Computed values

Cu3VSe4 (space group P-43m) / PET-OMAD-S (machine-learned potential) (remark: doubtful) / lattice thermal conductivity (κxx + κyy + κzz)/3 at 300 K: 7.172 W/m-K / isotropic average of the lattice thermal conductivity tensor at 300 K in the absence of isotopic disorder: 7.330 W/m-K; vs experimental value: thermal conductivity 4.27 W/(m K) (295 K, laser flash)
cubic AsGa, at 1 GPa / PET-OMat-S+D3(BJ) (machine-learned potential) / lattice thermal conductivity (κxx + κyy + κzz)/3 at 300 K: 35.65 W/m-K / isotropic average of the lattice thermal conductivity tensor at 300 K in the absence of isotopic disorder: 36.41 W/m-K; vs experimental value: AsGa (zincblende, F-43m) at ambient pressure: thermal conductivity 44 W/(m K) (298 K)
zinc-blende AlAs (space group F-43m), at 3 GPa / DFT (PBEsol) / lattice thermal conductivity (κxx + κyy + κzz)/3 at 300 K: 76.47 W/m-K / isotropic average of the lattice thermal conductivity tensor at 300 K in the absence of isotopic disorder: 76.47 W/m-K; vs experimental value: AlAs (sphalerite, F-43m) at ambient pressure: thermal conductivity 84 W/(m K) (300 K)